Computed values

1. high tridymite (silicon dioxide), -2% uniaxial strain along [1-100]: DFT-PBEsol theoretical direct band gap 5.444 eV [experiment: unstrained SiO2 (P42/mnm): optical gap = 8.75 eV (single crystal, 290 K, optical absorption threshold)]
2. AgAl (space group Pmmn, #59), +2.4% biaxial strain in the (010) plane, other dimensions held: EAM (force field) (remark: doubtful: it relaxed to a cell whose proportions differ from the given one's by over 8%; without LO-TO splitting) maximum zone-center phonon frequency (no LO-TO splitting) 231 cm⁻¹
3. ZrSi<sub>5</sub>N<sub>8</sub> (space group Pm, #6): DFT-PBEsol conduction-band effective mass 1.08 m_e
4. NaTaO3 (space group R-3): HSE06@PBE theoretical direct band gap 6.734 eV [experiment: NaTaO3 (perovskite, Pnma): band gap = 4.0 eV (approximate)]
5. Ca<sub>2</sub>Nb<sub>3</sub>Co<sub>8</sub>Ni<sub>6</sub> (space group R-3m, #166): DFT-PBE unit-cell edge length a 8.642 Å, unit-cell edge length c 12.52 Å
6. Na<sub>2</sub>BaNI (space group P4/mmm, #123): DFT-PBEsol DOS within ~0.2 eV of E<sub>F</sub> 0.314 states/eV per atom, arithmetic mean of the Voigt and Reuss shear moduli 22.05 GPa, Young's modulus E in the Hill approximation 53.72 GPa, elastic tensor component C<sub>11</sub> 53.75 GPa, elastic tensor component C<sub>12</sub> 24.87 GPa, elastic tensor component C<sub>13</sub> 11.96 GPa
7. chromium mononitride (space group I4/mmm, #139): HSEsol largest local spin magnetic moment μ<sub>spin</sub> 2.385 μ_B [experiment: CrN (phase not stated): ordered moment = 2.4 μB (for Cr, 77 K)]
8. Ti<sub>8</sub>C<sub>5</sub> (space group R-3m, #166), -1.2% biaxial strain in the (0001) plane: DFT-PBE unit-cell edge length a 6.061 Å, unit-cell edge length c 14.97 Å, mass density 4.635 g/cm3, average nearest-neighbour interatomic distance 2.106 Å, min. C–1NN distance 2.097 Å, distance from C to its farthest first-shell neighbor 2.151 Å [experiment: unstrained Ti8C5 (trigonal ordered, R-3m): a = 6.115, c = 14.9 Å]
9. bixbyite indium(III) oxide: SevenNet-l3i5+D3(BJ) (machine-learned potential) ΔH<sub>f</sub> -1.66 eV per atom [experiment: formation enthalpy = -221.3 kcal/mol (298 K)]
10. W5Ge3 (space group P63/mcm): PET-OMat-S (machine-learned potential) B<sub>0</sub> 216 GPa
11. face-centered cubic palladium: vdW-DF-C09 atomic volume 14.5 Å³/atom [experiment: volume = 14.75 Å³/atom (diffraction)]
12. zincblende cuprous chloride: GW (G₀W₀@PBE) theoretical direct band gap 1.197 eV [experiment: band gap = 3.35 eV (bulk)]